{"compound": "1T-PtS2", "system": "under an applied pressure of 1.5 GPa", "lab value": "PtS2 (P-3m1) at ambient pressure: band gap = 0.7 eV (powder, quoted from Hulliger)", "method": "HSE06+D3(BJ)", "calculated energy gap [eV]": 0.26}
{"compound": "In4PBi2Sb", "space_group": "P-4m2", "method": "optB88-vdW", "calculated energy gap [eV]": 0.00}
{"compound": "NbP2", "space_group": "C2/m", "system": "uniaxial strain ∥ [010]: +3.6%, transverse dimensions constant", "method": "HSE06", "calculated energy gap [eV]": 0.00}
{"compound": "3R-NbSe2", "system": "biaxial ε_∥ = +0.5%, (0001) plane", "lab value": "unstrained NbSe2 (2H, P63/mmc): band gap = 0 eV (a metal, no gap)", "method": "HSE12s", "calculated energy gap [eV]": 0.00}
{"compound": "Ba2CaCl6", "space_group": "P-62m", "system": "in the Ba2SrCl6 lattice", "method": "HSE06", "calculated energy gap [eV]": 5.65}
{"compound": "Ca2Co4B4ON", "space_group": "Cmmm", "system": "-1.2% uniaxial strain along [100]", "method": "r²SCAN+rVV10", "calculated energy gap [eV]": 0.00}
{"compound": "GaAlB2N4", "space_group": "R3m", "system": "biaxial ε_∥ = +0.5%, (0001) plane", "method": "HSE06", "calculated energy gap [eV]": 4.06}
{"compound": "Ti5Mo", "space_group": "P-1", "method": "optB88-vdW", "calculated energy gap [eV]": 0.00}